Calculated properties

When ScGe2SbTe5 (P3m1) (uniaxial strain ∥ [1-100]: -0.8%) is calculated with hybrid DFT (HSE06), the calculated band-gap energy is 0.6 eV. We ran DFT-PBE on Li2TaNbO6 (C2) and found that its calculated band-gap energy is 3.8 eV. We ran MS2 on a sheet of GeSb2Te4 (+0.75% biaxial strain in its plane) and found that its calculated band-gap energy is 0.4 eV. We ran DFT-PBEsol on B1 LiCl (+3% biaxial strain parallel to (111), zero out-of-plane strain) and found that its calculated band-gap energy is 5.9 eV. In the lab, unstrained LiCl (Fm-3m) shows a band gap of 9.4 eV. When In2ScLaO6 (P-6m2) is calculated with DFT (r2SCAN), the calculated band-gap energy is 1.7 eV. We ran revPBE on Mo2Ni (Fm-3m) (at 3 GPa) and found that its calculated band-gap energy is 0.0 eV. When LiKBr2 (P4/mmm) is calculated with HSE06@PBE, the calculated band-gap energy is 4.0 eV. When ordered Ga0.6Al0.4As (R3m) is calculated with hybrid DFT (HSE06), the calculated band-gap energy is 1.8 eV. In the lab, Ga0.6Al0.4As (alloy, F-43m) shows a band gap of 1.92 eV (film, 296 K, band-edge photoluminescence peak energy, composition by AES). We ran DFT-PBEsol on PtNiSi4 (R-3m) (lattice parameters set to CoNiSi4 values) and found that its calculated band-gap energy is 0.0 eV. When γ-TiCu (at p = 4 GPa) is calculated with rev-vdW-DF2, the calculated band-gap energy is 0.0 eV. When WCrSe4 (P-6m2) (shear strain of +3% between the [1-100] and [0001] directions) is calculated with GW (G0W0 from PBE), the calculated band-gap energy is 0.9 eV. When In4O4SeS (P-6m2) (+1% biaxial strain parallel to (0001), zero out-of-plane strain) is calculated with r²SCAN+rVV10, the calculated band-gap energy is 0.0 eV. We ran HSE06@PBE on Na2CaOF2 (P4/mmm) and found that its calculated band-gap energy is 3.8 eV. When RbTaO3 (Amm2) is calculated with GW (G0W0 from LDA), the calculated band-gap energy is 4.0 eV. When PbZrO3 (P4mm) is calculated with hybrid DFT (HSE06), the calculated band-gap energy is 3.2 eV. When TeMoO6 (P4/mmm) (at p = 5 GPa) is calculated with DFT-PBE (remark: doubtful), the calculated band-gap energy is 0.4 eV. When Mg4H7F (Amm2) (uniaxial strain ∥ [010]: -1.5%) is calculated with HSE06@PBE, the calculated band-gap energy is 5.1 eV. We ran HSE06@PBE on Tl2BrI (P4/mmm) and found that its calculated band-gap energy is 2.6 eV. When B4N2AsP (P1) (uniaxial strain ∥ [001]: +1%) is calculated with DFT-PBE, the calculated band-gap energy is 0.0 eV. When Zr3GeO8 (Cmmm) is calculated with DFT (r2SCAN), the calculated band-gap energy is 2.9 eV. When NiNb2O6 (P-1) is calculated with hybrid DFT (HSE06), the calculated band-gap energy is 3.7 eV. In the lab, NiNb2O6 (columbite-type orthorhombic, Pbcn) shows a band gap of 2.2 eV. We ran DFT-PBEsol on ordered W0.5Mo0.5 (Ama2) (biaxial ε_∥ = +1.6%, (010) plane) and found that its calculated band-gap energy is 0.0 eV. When TiV (I41/amd) (on the lattice of TiNb) is calculated with DFT (LDA), the calculated band-gap energy is 0.0 eV. When Li6O2ClBr (P4/mmm) is calculated with HSE06@PBE, the calculated band-gap energy is 6.2 eV.